DFT results

When ZnIn4P4S [#160] is calculated with DFT-r2SCAN, the volume is 24.7 Å³/atom. When Nb2CN [Imm2] is calculated with DFT-PBEsol, the volume is 11.0 Å³/atom. In the lab, GaP (F-43m) at ambient pressure shows a volume of 20.24 Å³/atom (diffraction). We ran GFN1-xTB (tight binding) on wurtzite GaP [P63mc] (at 2 GPa) and found that its volume is 21.9 Å³/atom. When MgCo3Al2 [#123] is calculated with AM05, the volume is 11.9 Å³/atom. When CaPtAs2O8 [#12] is calculated with DFT-PBEsol, the volume is 13.0 Å³/atom. In experiments on NbPtSi (Pnma), the volume is 15.00 Å³/atom (diffraction). When NbPtSi [#129] is calculated with MACE-MPA-0 (machine-learned potential), the volume is 15.6 Å³/atom. We ran DFT-HSE06 on Ca3AlO [#221] (+0.5% uniaxial strain along [110]) (remark: doubtful: the k-mesh, or the interpolation on it, may be too coarse) and found that its volume is 22.7 Å³/atom. We ran DFT-PBEsol on LaWN3 [Pmc21] and found that its volume is 12.7 Å³/atom. When AlAsSiSe [#156] (+1% uniaxial strain along [11-20]) is calculated with DFT (LDA), the volume is 23.2 Å³/atom. When Be3ZnSeTe3 [#6] (-1% biaxial strain in the (100) plane) is calculated with DFT-r2SCAN, the volume is 22.4 Å³/atom. We ran DFT (LDA) on AgBS2 [#15] and found that its volume is 17.9 Å³/atom. When AgCuIn [#107] (-4.5% biaxial strain in the (100) plane) is calculated with PET-MAD-S 1.6 (machine-learned potential), the volume is 16.7 Å³/atom. When KRbAuBr3Cl [#6] is calculated with DFT (LDA), the volume is 30.8 Å³/atom. We ran HISS on CdHg2ZnSTe3 [#38] and found that its volume is 30.6 Å³/atom. When SnSi3 [#12] is calculated with GFN1-xTB (tight binding), the volume is 24.0 Å³/atom. We ran MACE-MPA-0 (machine-learned potential) on BeMg4Se3Te2 [#44] and found that its volume is 27.6 Å³/atom. As measured, Mg3BN3 (P63/mmc) has a volume of 12.46 Å³/atom (diffraction). When Mg3BN3 [#123] is calculated with DFT-r2SCAN, the volume is 10.6 Å³/atom. We ran DFT-r2SCAN on Hf2BSe [#160] and found that its volume is 16.9 Å³/atom. We ran r2SCAN+D4 on SiTe [#36] (-1% biaxial strain in the (010) plane) and found that its volume is 28.6 Å³/atom. We ran rev-vdW-DF2 on 1T-HfS2 [P-3m1] and found that its volume is 21.9 Å³/atom. We ran DFT-r2SCAN on chalcopyrite CdSiAs2 and found that its volume is 23.9 Å³/atom. When NaYF4 [#123] is calculated with DFT-PBEsol, the volume is 13.0 Å³/atom. We ran DFT-r2SCAN on Rb2ZrClI4Br [#107] and found that its volume is 40.5 Å³/atom. Experiment gives Sn (Fd-3m) a volume of 34.19 Å³/atom (diffraction). When gray tin (Sn) is calculated with DFT (LDA), the volume is 33.7 Å³/atom.